formula & space group & case & method & remark & ionisation energy [eV] & expt. \\
\hline
ferroelectric LiNbO3 & - & (11-20) face, slab thickness = 5.1 Å & DFT-PBE & - & 6.17 & - \\
hexagonal Br2Cs3H & P-6m2 & (11-20) face, slab thickness = 7.3 Å & HSE06@PBE & - & 4.19 & - \\
rhombohedral ordered Mg0.2Cd0.2Zn0.6S & R3m & (11-20) face, slab thickness = 5.8 Å & DFT-PBEsol & - & 6.07 & - \\
CuPt-ordered GaP0.5As0.5 & - & (11-20) face, slab thickness = 6.0 Å & HSE06@PBE & - & 5.58 & - \\
Al4Ga2Se3S3 & - & sheet & DFT-r2SCAN & - & 6.24 & - \\
monoclinic lead tin sulfide (Pb3Sn2S5) & C2/m & (010) face, slab thickness = 8.4 Å & DFT-PBE & - & 4.52 & - \\
ordered Mg0.5Cd0.5I2 & - & isolated sheet & PBE+D4 & - & 6.38 & - \\
rhombohedral GeS & R3m & (11-20) face, slab thickness = 5.6 Å & DFT-PBE & - & 5.03 & GeS (orthorhombic (GeS-type, Pnma)): ionisation energy = 5.7 eV (photoemission) \\
rock-salt HK & - & (001) face, slab thickness = 5.6 Å & DFT-HSE06 & - & 4.53 & - \\
monoclinic ordered Zr0.5Ti0.5S2 & P21/m & (010) face, slab thickness = 3.7 Å & DFT-PBEsol & - & 6.36 & - \\
rock-salt AlN & - & (001) face, slab thickness = 6.1 Å & DFT-PBE & - & 4.89 & AlN (P63mc): ionisation energy = 9.5 eV (air-exposed epitaxial film, unchanged after sputter and anneal, synchrotron ARUPS) \\
tetragonal zirconium oxide (ZrO2) & P42/nmc & (100) face, slab thickness = 9.0 Å & DFT-PBEsol & - & 5.15 & - \\
trigonal ordered In0.5Ga0.5As0.5Sb0.5 & P3m1 & (11-20) face, slab thickness = 6.4 Å & DFT-r2SCAN & - & 5.09 & - \\
hexagonal BrCa2Sb & P-6m2 & (11-20) face, slab thickness = 5.3 Å & AM05 & - & 3.93 & - \\
GeSb2Te4 & R3m & sheet, 2 layers & r²SCAN+rVV10 & doubtful & 4.21 & - \\
rhombohedral ordered CdS0.6Se0.2Te0.2 & R3m & (11-20) face, slab thickness = 8.5 Å & DFT-PBEsol & - & 5.64 & - \\